How well do first-principles methods describe LiBeN (P21/c)?

### Volume
| source | value | notes |
|---|---|---|
| r²SCAN+D4 | 8.307 Å³/atom | calculated |
| N12 | 8.243 Å³/atom | calculated |
| r²SCAN+rVV10 | 8.34 Å³/atom | calculated |
| the RPA on the volume (on r²SCAN's orbitals) | 8.41 Å³/atom | calculated |
| DFT-PBE | 8.04 Å³/atom | calculated |
| PET-OMat-S (machine-learned potential) | 8.547 Å³/atom | calculated |
| DFT-PBEsol | 8.364 Å³/atom | calculated |
| vdW-DF3-opt2 | 8.38 Å³/atom | calculated |
| r²SCAN+D3(BJ)-ATM | 8.267 Å³/atom | calculated |
| DFT-r2SCAN | 8.4 Å³/atom | calculated |
| r²SCANh | 8.35 Å³/atom | calculated |
| SevenNet-l3i5+D3(BJ) (machine-learned potential) | 8.182 Å³/atom | calculated |
| DFT-HSE06 | 8.34 Å³/atom | calculated |
| PET-MAD-S 1.6 (machine-learned potential) | 8.416 Å³/atom | calculated |
| expt. | 8.58 Å³/atom | diffraction |